{"formula": "elpasolite Cs2AgSbCl6", "measured": "volume 30.32 Å³/atom (213 K, diffraction)", "xc": "PET-OMAD-S (machine-learned potential)", "V/N [A^3/atom]": 29.6}
{"formula": "LiAuF6", "sg": "R-3", "case": "-0.8% biaxial strain in the (0001) plane", "xc": "DFT (LDA)", "V/N [A^3/atom]": 10.5}
{"formula": "SbFeO3", "sg": "R3m", "xc": "DFT (LDA)", "V/N [A^3/atom]": 11.2}
{"formula": "Ag", "sg": "Fm-3m", "case": "+1% uniaxial strain along [001]", "measured": "unstrained Ag (Fm-3m): volume 17.06 Å³/atom (diffraction)", "xc": "DFT-PBE", "V/N [A^3/atom]": 17.8}
{"formula": "InP", "measured": "volume 25.27 Å³/atom (diffraction)", "xc": "PBE+D3", "V/N [A^3/atom]": 26.2}
{"formula": "Sn2Ge5Si5", "sg": "P3m1", "xc": "DFT-PBEsol", "V/N [A^3/atom]": 23.6}
{"formula": "NbP", "sg": "I41md", "xc": "RPBE", "V/N [A^3/atom]": 16.3}
{"formula": "SnBiSbS4", "sg": "I-4m2", "case": "pressure: 2 GPa", "xc": "PET-OMAD-S (machine-learned potential)", "V/N [A^3/atom]": 23.7}
{"formula": "MoPdGe", "sg": "P-62m", "case": "+3% equibiaxial strain in (10-10)", "xc": "DFT-PBE", "V/N [A^3/atom]": 15.9}
{"formula": "CaGaGeH", "sg": "P3m1", "measured": "volume 17.90 Å³/atom (diffraction)", "xc": "DFT-PBEsol", "V/N [A^3/atom]": 17.2}
{"formula": "Rb2HI", "sg": "P4/mmm", "case": "pressure: 1 GPa", "xc": "MACE-MPA-0 (machine-learned potential)", "V/N [A^3/atom]": 32.5}
{"formula": "HfVNbN3", "sg": "Imm2", "case": "pressure: 16 GPa", "xc": "MACE-MPA-0 (machine-learned potential)", "V/N [A^3/atom]": 10.1}